* KSO3Cl in P21/m, monoclinic, (001) face: r2SCAN+rVV10 semi-local DFT ionization potential (IP) 7.59 eV, semilocal EA 2.58 eV
* Al2O3: the α-Al2O3(0001) surface with 1 F, 1 O and 1 H added, structure a837eb: PBEsol energy relative to the starting structure -1.32 eV
* intermetallic UCoGa5 in P4/mmm, tetragonal: r²SCAN V/N 17.1 A^3/atom [lab value: volume 17.21 Å³/atom (diffraction)]
* Li3ZnInS4 (lithium zinc indium sulfide) in Pc, monoclinic: r²SCAN mass per unit volume 3.14 g/cm3, decomposition energy (negative if stable) 41 meV/atom, atomization energy per atom 3.45 eV/atom
* K3FeO4 (potassium iron oxide) in Fmm2, orthorhombic: r2SCAN+U formation energy from the elements -1.50 eV/atom
* LaPt3 in Pm-3m: r2SCAN+rVV10 V/N 18.4 A^3/atom [lab value: volume 16.91 Å³/atom (diffraction)]
* CaPtH4 (calcium platinum hydride) in I4/mcm, tetragonal: r²SCAN V/N 10.7 A^3/atom
* SrGaC3 in P6/mmm: r²SCAN magnetic moment per atom 0.00 μB per atom